Q: What does r2SCAN+D4 give for monoclinic NbTeSe (C2/m)?
A: The ρ_calc is 6.74 g/cc, the energy relative to the most stable decomposition products is 38 meV atom⁻¹ and the DOS at the Fermi level is 0.59 per eV per atom.

Q: What does DFT-HSE06 give for triclinic TlLuHgSe3 (P-1)?
A: The calculated band-gap energy is 1.93 eV.

Task: estimate the r2SCAN+rVV10 result for Sr2NI (R-3m) (no spin).
Answer: bulk modulus 48 GPa

Q: What does DFT-r2SCAN give for LaCuBiSb (P4/nmm)?
A: The bulk modulus is 65 GPa.

Q: What does DFT-r2SCAN give for Ni2SbTe2 (P63/mmc)?
A: The bulk modulus is 39 GPa.

Task: estimate the r2SCAN linear response, Monte Carlo result for infinite-layer SrFeO2.
Answer: Néel temperature from linear-response theory 439 K
When it is measured, the Néel temperature is 473 K (by neutron diffraction and Mössbauer spectroscopy, on a powder).

Task: estimate the DFT-r2SCAN result for tetragonal U2PtC2 (I4/mmm).
Answer: magnetic moment per atom 0.65 μ_B/atom

Task: estimate the DFT-r2SCAN result for orthorhombic Ca2RuO4 (Pbca).
Answer: magnetic moment per atom 0.00 μ_B/atom

Q: What does HSEsol give for AgCuSc2S4 (P3m1)?
A: The formation energy from the elements is -1.48 eV atom⁻¹.

Q: What does DFT-r2SCAN give for KNOF2 (Pnma)?
A: The magnetic moment per atom is 0.00 μ_B/atom.

Task: estimate the DFT-r2SCAN result for Zr2NiSi2 (C2/m).
Answer: V/N 16.0 Å3/atom

Q: What does DFT-r2SCAN give for LaPdSb2 (P4/nmm)?
A: The magnetic moment per atom is 0.00 μ_B/atom.

Q: What does DFT-r2SCAN give for monoclinic BaSrCaWO6 (Cm)?
A: The magnetic moment per atom is 0.00 μ_B/atom.

Task: estimate the DFT-PBE result for monoclinic NbBr4 (C2/m).
Answer: formation energy from the elements -0.92 eV atom⁻¹

Task: estimate the r2SCAN+U+rVV10 result for orthorhombic NaCr2O4 (Pnma).
Answer: formation energy from the elements -2.23 eV atom⁻¹

Task: estimate the the Bethe-Salpeter equation (on r2SCAN's bands) result for orthorhombic KNa2VO4 (Pmn21) (gap: HSE06).
Answer: lowest singlet exciton binding energy from the Bethe–Salpeter equation 3.254 eV, first bright exciton energy above S_1 326 meV, first bright exciton's total oscillator strength 0.23 per nm³, first bright exciton's oscillator strength in its most strongly absorbed polarisation 0.7 per nm³ and energy of the lowest singlet exciton relative to the lowest triplet 351.5 meV

Task: estimate the r2SCAN+rVV10 result for SrBiCuOSe2 (P21/m).
Answer: magnetic moment per atom 0.00 μ_B/atom

Q: What does DFT-PBE give for orthorhombic CsSrBr3 (Pnma)?
A: The magnetic moment per atom is 0.00 μ_B/atom.

Q: What does DFT-r2SCAN give for orthorhombic VMo2Si6 (Fmmm) (no spin)?
A: The calculated band-gap energy is 0.00 eV.

Q: What does DFT-r2SCAN give for tetragonal RbLi2Au2 (I4/mmm)?
A: The formation energy from the elements is -0.36 eV atom⁻¹.

Q: What does DFT-HSE06 give for 3R-MoSeS (R3m)?
A: The calculated smallest valence-to-conduction band separation at the same k-point is 2.03 eV.

Task: estimate the r2SCAN+rVV10 result for rhombohedral BeGaAsTe (R3m).
Answer: V/N 22.5 Å3/atom

Q: What does r2SCAN+U give for monoclinic K2CoFeO4 (Pc)?
A: The calculated band-gap energy is 1.48 eV.

Q: What does r2SCAN+rVV10 give for orthorhombic NaI·H2O (Pmma)?
A: The bulk modulus is 18 GPa.

Task: estimate the DFT-r2SCAN result for L10 PdZn (P4/mmm).
Answer: bulk modulus 162 GPa

Q: What does DFT-HSE06 give for tetragonal Cs2HgF4 (I4/mmm)?
A: The calculated smallest valence-to-conduction band separation at the same k-point is 5.26 eV.

Q: What does DFT-r2SCAN give for hexagonal Ta2WB2P2 (P63/mmc)?
A: The bulk modulus is 261 GPa.

Task: estimate the HSEsol result for Ag2TeSeS2 (Cc).
Answer: formation energy from the elements -0.09 eV atom⁻¹

Task: estimate the DFT-PBE result for cubic RbCaGaF6 (F-43m).
Answer: ρ_calc 3.43 g/cc, energy relative to the most stable decomposition products 15 meV atom⁻¹ and atomization energy per atom 4.48 eV atom⁻¹

Q: What does r2SCAN linear response, Monte Carlo give for monoclinic CsIr(PO4)2 (C2/m)?
A: The Néel temperature from linear-response theory is 33 K.

Q: What does DFT-r2SCAN give for Li2CeO3 (C2/m)?
A: The formation energy from the elements is -2.71 eV atom⁻¹.

Q: What does DFT-r2SCAN give for Li2BaPb (Pmmn)?
A: The bulk modulus is 23 GPa.